Calculated properties

LDA predicts that an isolated sheet of manganese thiogallate (MnGa2S4) in R3m, no. 160 (1-layer-thick film) (remark: doubtful) has a work function of 5.7 eV.
PBE gives a neutral Pb monovacancy (site 2 of 3) in Sn2Pb3S3Se2 in Cm, no. 8 (30-atom supercell, referenced to the pure elements) (remark: doubtful: it includes the strain energy of another functional's geometry) a formation energy of 1.3 eV.
PBEsol predicts that ordered Hf0.5Zr0.5O2 in Cmmm, no. 65 has a volume of 13 Å³/atom.
LDA gives the (11-20) surface plane of AlGaInAs3 in P3m1, no. 156 (d_slab = 6.3 Å) an ionization potential of 5.2 eV.
In the lab, In0.5Ga0.5N (alloy, wurtzite, P63mc) shows a band gap of 1.75 eV (film, 295 K, optical absorption). HSE06@PBE gives the (110) surface plane of ordered In0.5Ga0.5N in I-42d, no. 122 (d_slab = 6.8 Å) a theoretical smallest direct gap of 1.792 eV.
r²SCAN+rVV10 gives a Sb atom occupying a Sn lattice site (site 1 of 2) in ε-Sn2Au (site fraction 1/16) (remark: doubtful: it includes the strain energy of another functional's geometry) a substitution energy of 0.0 eV.
PBE+D3(BJ) gives Ti2Cl3Br3 in R3 a volume of 25 Å³/atom.
PET-MAD-S 1.6 (machine-learned potential) gives the (110) surface plane of NaCl-type calcium telluride (d_slab = 20.0 Å) a surface energy of 0.7 J/m2.
HSE06 predicts that the (100) surface plane of PbHf2Si in Pmn2_1, no. 31 (d_slab = 7.9 Å) has a work function of 3.8 eV.
MACE-MPA-0 (machine-learned potential) gives a neutral Ti monovacancy (site 2 of 2) in MoTi3Si8 in C222, no. 21 (36-atom supercell, referenced to the pure elements) a formation energy of 3.2 eV.
HSE06 gives Nb2TiTaO8 in Pmmm, no. 47 a magnetic moment of 0.1 μB/atom.
PBE gives a Zr atom occupying a Gd lattice site in YGdSb2 in R-3m, no. 166 (site fraction 1/7) a lattice constant a of 4.386 Å, a lattice constant c of 21.47 Å, a mean distance from the doped site to its 6 nearest neighbours of 3.005 Å and a change in volume per atom of -1.711 %.